DFT results

1. Hf2N2Se (P63/mmc): HSE06 hybrid DFT calculated smallest direct gap 2.823 eV
2. CrSe4Te2W2 (#156), -0.75% equibiaxial strain in (0001): HSE06 hybrid DFT calculated smallest direct gap 1.256 eV
3. AlCdCuSe3 (#8): GW (G₀W₀@HSE06) calculated smallest direct gap 1.404 eV
4. C2CaCl6O6S2 (#148): r²SCAN+D3(BJ) calculated smallest direct gap 5.120 eV
5. Cu6GeSe8W (#216): HSE06 hybrid DFT calculated smallest direct gap 1.014 eV
6. orthorhombic BeSiN2 (Pna21), -0.5% biaxial strain in the (010) plane: r2SCAN meta-GGA calculated smallest direct gap 5.978 eV
7. AgAlO6Zr2 (#25): vdW-DF-cx calculated smallest direct gap 1.706 eV
8. Se2Te4W3 (#187): HSEsol calculated smallest direct gap 0.725 eV
9. PbHg4SeTe4 (Imm2), on the lattice of CdHg4SeTe4: r²SCAN+rVV10 calculated smallest direct gap 0.923 eV
10. Bi4Pt4Ti3 (#121), -1% equibiaxial strain in (100): GW (G₀W₀@HSE06) calculated smallest direct gap 1.389 eV
11. Br6PdS2 (#2), pressurized to 8 GPa: rev-vdW-DF2 calculated smallest direct gap 0.640 eV
12. Ge4PbSe3Te2 (#107): DFT-LDA calculated smallest direct gap 0.220 eV
13. CaO2 (#139), pressurized to 8 GPa: AM05 calculated smallest direct gap 2.812 eV
14. C2N2S (Pbca): r²SCAN0 calculated smallest direct gap 5.936 eV
15. S4Se4SiSn3 (#10), using the Sn3GeS4Se4 cell parameters: r²SCAN+D3(BJ) calculated smallest direct gap 1.282 eV
16. SbSBr (P3m1): DD-RSH-CAM calculated smallest direct gap 2.087 eV, median energy of the optical transitions 4.696 eV [lab value: SbSBr (Pnma): band gap 2.2 eV (single crystal, photoconductivity spectrum)]
17. Ge3SeTe2 (#59): GLLB-SC calculated smallest direct gap 0.848 eV
18. wurtzite-stannite CdCu2S4Si, pressurized to 7.5 GPa: HSE12 calculated smallest direct gap 3.066 eV, median energy of the optical transitions 7.534 eV [lab value: CdCu2S4Si (Pmn21) at ambient pressure: optical gap 2.52 eV (at an unstated temperature, by diffuse reflectance spectroscopy)]
19. Al3InLa4O12 (#2): r2SCAN meta-GGA calculated smallest direct gap 4.820 eV
20. 8H-SiC (P63mc), +3.6% shear strain between [11-20] and [1-100]: CAM-B3LYP calculated smallest direct gap 7.047 eV, median energy of the optical transitions 12.06 eV [lab value: unstrained SiC (3C, F-43m): smallest direct gap 6.0 eV (298 K)]
21. As2GaIn3Sb2 (#38), under biaxial strain of +2% in the (010) plane, other dimensions fixed: r²SCANh calculated smallest direct gap 0.245 eV
22. SiSb4Te7 (P-3m1): HSE06 hybrid DFT calculated smallest direct gap 0.526 eV
23. C20H16Br2 (#2), -1.6% equibiaxial strain in (001): HSE06+D3 calculated smallest direct gap 4.323 eV, energy relative to the unstrained cell 0.580 meV/atom, mean in-plane stress, positive in tension -0.317 GPa
24. lonsdaleite Ge: r²SCANh calculated smallest direct gap 0.524 eV
25. K2O4PTl (#44), -1.5% equibiaxial strain in (001): HSE06 hybrid DFT calculated smallest direct gap 5.027 eV, energy relative to the unstrained cell 2.200 meV/atom, mean in-plane stress, positive in tension -1.176 GPa
26. SeSn2Te, 2D slab: GW (G₀W₀@r²SCAN) calculated smallest direct gap 1.678 eV
27. MgCd3Se3Te (Amm2), on the lattice of MgZn3Se3Te: BLYP (remark: doubtful: a control may not isolate what it is meant to, or may not be quite as described) calculated smallest direct gap 0.890 eV
28. GaInSSe (#160), under biaxial strain of +1.6% in the (0001) plane, other dimensions fixed: HSE06+D3 calculated smallest direct gap 1.309 eV, energy relative to the unstrained cell 4.078 meV/atom, mean in-plane stress, positive in tension 1.639 GPa
29. C3Cl6 (#2): sX-LDA calculated smallest direct gap 4.108 eV
30. GaAl5P4N2 (Cm): DFT-LDA calculated smallest direct gap 0.229 eV
31. Al2N5Sc3 (#119): DFT (PBEsol) calculated smallest direct gap 2.061 eV
32. BaCd2K2S4 (#12): v2-sregTM calculated smallest direct gap 1.919 eV